formula; symmetry; method; V/N [Å3/atom]; experimental value
AcInSe2; R-3m; DFT (r2SCAN); 34; -
orthorhombic MgB4; Pnma; DFT (r2SCAN); 9; volume = 9.04 Å³/atom (diffraction)
orthorhombic CoTe2; Pnnm; DFT (PBEsol); 21; volume = 21.60 Å³/atom (diffraction)
orthorhombic SrSnSiS4; Ama2; r2SCAN+rVV10; 24; -
Li2PtBi; F-43m; DFT (r2SCAN); 17; -
triclinic In7Ta4F24; P-1; DFT (r2SCAN); 18; -
hexagonal Li6SrIr3; P-62m; DFT (r2SCAN); 20; -
cubic Co3Ge7; Im-3m; DFT (r2SCAN); 14; -
hexagonal CuReN2; P6_3/mmc; DFT (r2SCAN); 11; -
Fe3Pd; Fm-3m; DFT (PBE); 13; Fe3Pd (Pm-3m): volume = 13.91 Å³/atom (diffraction)
trigonal Tl2CdAs2Te5; P3m1; r2SCANh; 32; -
cadmium thiogallate (CdGa2S4); -; r2SCAN+rVV10; 22; volume = 22.37 Å³/atom (diffraction)
rhombohedral CaHgO2; R-3m; DFT (r2SCAN); 17; -
Ti2NbGeC2; P63/mmc; DFT (PBEsol); 12; -
rhombohedral LiCaF3; R3c; DFT (r2SCAN); 11; -
monoclinic CsCuC4O4; Cm; DFT (r2SCAN); 18; -